Calculated properties

revTPSS run on Y-124 [Cmmm, No. 65] finished: magnetic moment = 0.0 Bohr magnetons per atom
PBE+D3 run on cubic Laves phase CePt₂ finished: spin contribution to the Ce magnetic moment = 0.70 μ_B
TASK run on stephanite (Ag₅SbS₄), geometry optimized with r2SCAN finished: calculated band-gap energy = 1.5 eV; vs experiment: band gap 1.6 eV (stephanite)
SCAN, Reuss's bound, as under hydrostatic pressure run on tetragonal CsPb2Br5 [I4/mcm] finished: B_0 = 14 GPa; vs experiment: bulk modulus 11.5 GPa (tetragonal layered, high-pressure diffraction)
HSEsol run on mullite-type Bi₂Fe₄O₉ finished: spin contribution to the Fe magnetic moment = 3.96 μ_B, spin contribution to the O magnetic moment = 0.18 μ_B; vs experiment: ordered moment 3.73 μB (single crystal, for Fe, 15 K, single-crystal neutron diffraction)
rVV10 run on orthorhombic lead hafnate [Pbam, No. 55] finished: cell volume per atom = 14 A^3/atom; vs experiment: volume 14.12 Å³/atom (diffraction)
PBE run on Heusler Ni₂VGa finished: unit-cell edge length a = 5.807 Å; vs experiment: a = 5.806 Å (diffraction)
HSE06+D3 run on alpha-indium(I) chloride finished: enthalpy of formation = -0.9 eV/atom; vs experiment: formation enthalpy -186.2 kJ/mol (cubic, 298 K)